Task: estimate the HSE12s result for TiNb intermetallic (No. 227).
Answer: volume 17.5 A^3/atom

Task: estimate the DFT-r2SCAN result for TiCu$_2$Al intermetallic (No. 123).
Answer: volume 13.7 A^3/atom
Experiment gives TiCu2Al (Fm-3m) a volume of 13.66 Å³/atom (diffraction).

Task: estimate the DFT-r2SCAN result for Mg$_2$Pt intermetallic (No. 15).
Answer: volume 16.8 A^3/atom

Task: estimate the DFT-r2SCAN result for Cu$_2$NiCoRu$_2$Ti$_6$ (No. 107).
Answer: volume 13.9 A^3/atom

Task: estimate the DFT-PBEsol result for VPd intermetallic (No. 51) (-0.75% [100] uniaxial strain).
Answer: volume 13.6 A^3/atom

Task: estimate the DFT-r2SCAN result for InHgAsSe (No. 160).
Answer: volume 29.1 A^3/atom

Q: What does DFT-PBEsol give for CoRuAu2 (I-4m2)?
A: The volume is 14.6 A^3/atom.

Q: What does HSEsol give for NbNiPt intermetallic (No. 15) (under biaxial strain of +1.5% in the (001) plane)?
A: The volume is 14.2 A^3/atom.

Task: estimate the MS-B86bl result for HfSc2Au (P4/mmm).
Answer: volume 21.4 A^3/atom

Q: What does rVV10 give for ReNb₂S₂Se₄ (#156)?
A: The volume is 21.3 A^3/atom.

Q: What does DFT-PBEsol give for In3NAs2 (P3m1) (+2% biaxial strain in the (10-10) plane)?
A: The volume is 24.1 A^3/atom.

Q: What does DFT-r2SCAN give for Pb$_3$Ge$_2$S$_2$Se$_3$ (No. 160)?
A: The volume is 25.9 A^3/atom.

Task: estimate the PET-MAD-S 1.6 (machine-learned potential) result for Mg$_2$SrP$_2$O$_8$ (No. 147).
Answer: volume 14.3 A^3/atom

Task: estimate the N12 result for perovskite barium tin oxide.
Answer: volume 13.9 A^3/atom
When it is measured, the volume is 13.87 Å³/atom (diffraction).

Task: estimate the DFT-HSE06 result for K2NiF4-type C2S (under biaxial strain of +1% in the (100) plane).
Answer: volume 10.7 A^3/atom
When unstrained Ca2SiO4 (P21/c) is measured, the volume is 12.38 Å³/atom (diffraction).

Q: What does TM give for Ti$_3$RhPt$_2$ intermetallic (No. 123)?
A: The volume is 15.0 A^3/atom.

Task: estimate the DFT-r2SCAN result for Ta$_4$Pt intermetallic (No. 69).
Answer: volume 17.4 A^3/atom

Q: What does DFT-PBEsol give for YMg5Pd3Zn3 (Imm2)?
A: The volume is 17.2 A^3/atom.

Q: What does PET-OMat-S (machine-learned potential) give for the hafnium tantalum carbide HfTa$_3$C$_4$ (No. 221)?
A: The volume is 11.5 A^3/atom.

Q: What does SevenNet-l3i5 (machine-learned potential) give for ordered Hf$_2$Ni$_2$Al$_{0.5}$Ga$_{0.5}$Sb (No. 82)?
A: The volume is 18.4 A^3/atom.

Task: estimate the DFT-r2SCAN result for Ga2AsSb (Pmn21).
Answer: volume 25.7 A^3/atom

Task: estimate the PBEsol+D3(BJ) result for InGa3P3Sb (P3m1).
Answer: volume 23.0 A^3/atom

Q: What does DFT-HSE06 give for the gold gallium oxide AuGaO$_2$ (No. 166) (pressurized to 20 GPa)?
A: The volume is 11.0 A^3/atom.

Q: What does PET-MAD-S 1.6 (machine-learned potential) give for strontium peroxide (No. 63) (+1.5% [001] uniaxial strain) (remark: doubtful: it relaxed to a cell whose proportions differ from the given one's by over 8%)?
A: The volume is 17.3 A^3/atom.
In experiments on unstrained SrO2 (I4/mmm), the volume is 13.76 Å³/atom (diffraction).